Simulation summary

With HSE06+D3(BJ), we obtain for C10H4Br2N4S4 (P21/c, monoclinic) (at 3 GPa) a calculated Eg of 1.9 eV.

Calculations on Zr2Nb2Si3 (C2/m, monoclinic) with HSE06 yield a calculated Eg of 0.0 eV.

With mBJ, we obtain for PbTi2SnO6 (Fm-3m, cubic) (at 8 GPa) a calculated Eg of 1.5 eV.

With HSE06+D3(BJ), we obtain for W2As2Se (R-3m, rhombohedral) a calculated Eg of 0.0 eV.

Calculations on Pt2CuZn (Pmmm, orthorhombic) with r2SCAN yield a calculated Eg of 0.0 eV.

Calculations on IrWO4 (I41md, tetragonal) (+1.6% uniaxial strain along [100]) with vdW-DF-cx yield a calculated Eg of 0.0 eV.

Calculations on BaYFe2O5 (P4/mmm) with LAK (remark: not the ground state) yield a calculated Eg of 0.0 eV.

Calculations on Cu4Zn2SiGeS8 (C2, monoclinic) (+3% uniaxial strain along [010]) with HSE06 yield a calculated Eg of 2.3 eV.

Calculations on TaAs2 (C2/m) (+3% uniaxial strain along [010]) with PBEsol yield a calculated Eg of 0.0 eV.

Calculations on Hg3ZnSTe3 (R3m, rhombohedral) (+3.6% shear strain between [11-20] and [0001]) with GW (G0W0@r2SCAN) yield a calculated Eg of 0.3 eV.

Calculations on Cu2HgSnS3Te (Cm, monoclinic) with r2SCAN yield a calculated Eg of 0.0 eV.

With BEEF-vdW, we obtain for Ta2VSnSe8 (P3m1) (-3% uniaxial strain along [11-20], other dimensions held) a calculated Eg of 0.0 eV.

In experiments on N2 (Pa-3), the optical gap is 8.5 eV (film, 6 K, VUV absorption). Calculations on nitrogen (R-3c, rhombohedral) (at 2 GPa) with GW (G0W0@HSE06) yield a calculated Eg of 13.0 eV.

Calculations on Sc4AuAg2Cd (R-3m, rhombohedral) (+2% uniaxial strain along [0001]) with SG4 yield a calculated Eg of 0.0 eV.

Calculations on RbMnBiCl6 (P312, trigonal) (on the lattice of CsMnBiCl6) with PBEsol yield a calculated Eg of 2.4 eV.

Calculations on ordered PbGe0.25Si1.75 (P3m1, trigonal) (at 8 GPa) with TASK yield a calculated Eg of 0.0 eV.

With PBEsol, we obtain for PuRu (Pm-3m, cubic) (+2.4% uniaxial strain along [110], other dimensions held) (remark: doubtful) a calculated Eg of 0.0 eV.

With PBEsol+SOC, we obtain for Hg2CuTi-type Ti2FeGa a calculated Eg of 0.0 eV.

With HSE06, we obtain for SrPb2SnTe3S (Pm, monoclinic) (+1% uniaxial strain along [100]) a calculated Eg of 1.1 eV.

Calculations on Ta4RuCo7 (P2/m, monoclinic) (+2.4% biaxial strain in the (001) plane, other dimensions held) with GAM yield a calculated Eg of 0.0 eV.

With LDA, we obtain for WAlO4 (C2/m, monoclinic) (+1% biaxial strain in the (100) plane) a calculated Eg of 1.0 eV.

Calculations on InGa5AsP5 (P3m1, trigonal) with TASK yield a calculated Eg of 1.3 eV.

Measurements on unstrained CoGe (P213) find a band gap of 0 eV (metallic, no gap). Calculations on B20 CoGe (P213) (+0.75% biaxial strain in the (111) plane) with PBEsol yield a calculated Eg of 0.0 eV.

With HSE06, we obtain for rubidium lead trichloride (R-3, rhombohedral) (+0.8% biaxial strain in the (11-20) plane) a calculated Eg of 4.7 eV.